| Formula | Space group | experiment | Functional | Remark | Result |
|---|---|---|---|---|---|
| beta-trisilicon tetranitride | P6$_{3}$/m, #176 | shear modulus 126 GPa (β, ceramic, isotropic polycrystal), Young's modulus 310 GPa (β, ceramic, isotropic polycrystal), C11 433 GPa (β, single crystal), C12 195 GPa (single crystal, Brillouin scattering), C13 120 GPa (β, single crystal, single-crystal grains in sintered ceramic), C33 600 GPa (β, single crystal, single-crystal grains in sintered ceramic) | DFT (PBE) | - | shear modulus (Hill average) 119.9 GPa; Young's modulus (Hill average) 307.1 GPa; elastic constant C11 401.2 GPa; elastic constant C12 180.9 GPa; elastic constant C13 105.1 GPa; elastic constant C33 520.4 GPa |
| monoclinic O$_{8}$Ti$_{3}$V | C2/m, #12 | - | SevenNet-l3i5 (machine-learned potential) | - | shear modulus (Hill average) 90.61 GPa; Young's modulus (Hill average) 238.6 GPa; Poisson's ratio (Hill average) 0.317; longitudinal speed of sound in a polycrystal 8.964 km/s; transverse speed of sound in a polycrystal 4.642 km/s; elastic Debye temperature 703.9 K |
| orthorhombic GePtSiZr | Pmm2, #25 | - | MACE-MPA-0 (machine-learned potential) | - | shear modulus (Hill average) 53.71 GPa; Young's modulus (Hill average) 140.9 GPa; highest zone-centre vibration of the computed cell 315.4 cm⁻¹; Poisson's ratio (Hill average) 0.312; longitudinal speed of sound in a polycrystal 4.585 km/s; transverse speed of sound in a polycrystal 2.398 km/s |
| L12 AlCu3 | Pm-3m | AlCu3 (bcc, Im-3m): Young's modulus 81.4 GPa (polycrystal, 873 K) | DFT (PBEsol) | - | shear modulus (Hill average) 53.52 GPa; Young's modulus (Hill average) 143.5 GPa; energy of mixing from Al and Cu in the Fm-3m structure -183.7 meV/atom; Poisson's ratio (Hill average) 0.341; longitudinal speed of sound in a polycrystal 5.430 km/s; transverse speed of sound in a polycrystal 2.668 km/s |
| monoclinic Ni$_{5}$Pd$_{2}$ | C2/m, #12 | - | MEAM (force field) | - | shear modulus (Hill average) 70.66 GPa; Young's modulus (Hill average) 188.4 GPa; Poisson's ratio (Hill average) 0.333; longitudinal speed of sound in a polycrystal 5.358 km/s; transverse speed of sound in a polycrystal 2.682 km/s; elastic Debye temperature 388.8 K |
| GaInSb2 | P3m1 | - | DFT (PBE) | doubtful | shear modulus (Hill average) 21.48 GPa; Young's modulus (Hill average) 54.78 GPa; elastic constant C11 69.15 GPa; elastic constant C12 28.75 GPa; elastic constant C13 20.90 GPa; elastic constant C33 87.08 GPa |
| SnSiO4 | Cmmm | - | rigid-ion Morse (force field) | - | shear modulus (Hill average) 118.3 GPa; Young's modulus (Hill average) 308.2 GPa |
| orthorhombic Ge$_{2}$Mg$_{6}$Si | Immm, #71 | - | PBE+D3(BJ) | - | shear modulus (Hill average) 49.57 GPa; Young's modulus (Hill average) 116.9 GPa; Poisson's ratio (Hill average) 0.179; longitudinal speed of sound in a polycrystal 6.750 km/s; transverse speed of sound in a polycrystal 4.222 km/s; elastic Debye temperature 500.4 K |
| Cs6KRbBr4I4 | C2/m | - | SevenNet-0+D3(BJ) (machine-learned potential) | doubtful: it relaxed to a cell whose proportions differ from the given one's by over 8% | shear modulus (Hill average) 7.22 GPa; Young's modulus (Hill average) 18.80 GPa; highest zone-centre vibration of the computed cell 110.3 cm⁻¹; energy of mixing from Cs3RbBr2I2 and Cs3KBr2I2 in the R-3m structure -1.599 meV/atom |
| ScInN2 | C2/m | - | PET-OMat-S (machine-learned potential) | - | shear modulus (Hill average) 104.2 GPa; Young's modulus (Hill average) 261.6 GPa |
| tetragonal CoFe$_{2}$Ni | P4/mmm, #123 | - | EAM (force field) | - | shear modulus (Hill average) 45.84 GPa; Young's modulus (Hill average) 124.1 GPa; elastic constant C11 154.7 GPa; elastic constant C12 136.0 GPa; elastic constant C13 129.5 GPa; elastic constant C33 168.5 GPa |
| triclinic Al$_{2}$As$_{4}$Ga$_{3}$InP$_{2}$ | P1, #1 | - | PET-MAD-S 1.6 (machine-learned potential) | - | shear modulus (Hill average) 39.73 GPa; Young's modulus (Hill average) 99.63 GPa; highest zone-centre vibration of the computed cell 404.6 cm⁻¹; energy of mixing from In2AlPAs2 and Ga2AlPAs2 in the Cm structure 6.710 meV/atom |
| rhombohedral AlO$_{6}$Pr$_{2}$Ti | R$\bar{3}$, #148 | - | DFT (PBE) | - | shear modulus (Hill average) 68.12 GPa; Young's modulus (Hill average) 178.0 GPa; highest zone-centre vibration of the computed cell 729.7 cm⁻¹; largest spin moment on one atom 2.126 μB; energy of mixing from PrTiO3 and PrAlO3 in the R-3c structure 7.296 meV/atom; Poisson's ratio (Hill average) 0.306 |
| Ti2BC | P21/m | - | PET-OMat-S (machine-learned potential) | - | shear modulus (Hill average) 135.2 GPa; Young's modulus (Hill average) 331.8 GPa |
| GaAlNP | Pmn21 | - | DFT (PBEsol) | - | shear modulus (Hill average) 56.58 GPa; Young's modulus (Hill average) 145.6 GPa; Poisson's ratio (Hill average) 0.287; Vickers hardness (empirical estimate) 8.543 GPa; longitudinal speed of sound in a polycrystal 6.983 km/s; transverse speed of sound in a polycrystal 3.817 km/s |
| monoclinic GePdPtSi | P2$_{1}$/m, #11 | - | PET-OMat-S (machine-learned potential) | - | shear modulus (Hill average) 48.66 GPa; Young's modulus (Hill average) 130.7 GPa |